First-principles data

| Compound | Space group | Case | Method | Remark | Highest phonon wavenumber at q = 0 (without LO–TO splitting) [cm-1] | experiment |
|---|---|---|---|---|---|---|
| Zr4CuZn | P4/mmm | on the lattice of Ti4CuZn | DFT-r2SCAN | without LO-TO splitting | 275 | - |
| zinc-blende MgSe | #216 | (001)-plane biaxial strain: +1.5% | DFT-r2SCAN | without LO-TO splitting | 271 | - |
| La3Zn2 | I4/mmm | - | DFT-PBEsol | without LO-TO splitting | 124 | - |
| Ba₂SrIn₂ | #164 | - | DFT-PBEsol | without LO-TO splitting | 119 | - |
| SrLaAuS3 | Cmcm | on the lattice of SrYAuS3 | DFT-r2SCAN | without LO-TO splitting | 302 | - |
| PbO | P63/mmc | - | DFT-PBEsol | without LO-TO splitting | 357 | - |
| Ca₂MgNAs | #123 | fixed Ca₂MgNSb cell | DFT-r2SCAN | without LO-TO splitting | 445 | - |
| CsCdBi | #129 | +3.6% shear, axes [100] and [001] | DFT-r2SCAN | without LO-TO splitting | 121 | - |
| Ag₂CdI₄ | #121 | (100)-plane biaxial strain: -1.2% | DFT-r2SCAN | without LO-TO splitting | 143 | - |
| Bi2STeCl2 | P3m1 | +2% uniaxial strain along [0001], other dimensions held | HSE06+D3 | without LO-TO splitting | 252 | - |
| HgSnBiP | I212121 | - | DFT-PBEsol | without LO-TO splitting | 291 | - |
| HfSnTe4 | C2/m | - | rev-vdW-DF2 | without LO-TO splitting | 166 | - |
| AgAlO2 | Pna21 | +1.5% uniaxial strain along [001] | DFT-PBEsol | without LO-TO splitting | 834 | unstrained AgAlO2 (3-layer polytype, R-3m): highest zone-centre phonon 711 cm⁻¹ (powder, Raman) |
| HfTiN2S | I4mm | +1% biaxial strain in the (001) plane | DFT-PBEsol | without LO-TO splitting | 659 | - |
| Y₄InAl | #187 | - | PET-OMat-S (machine-learned potential) | without LO-TO splitting | 223 | - |
| LuSb₂O₄Cl | #123 | under biaxial strain of +2.4% in the (100) plane, other dimensions fixed | DFT-r2SCAN | without LO-TO splitting | 558 | - |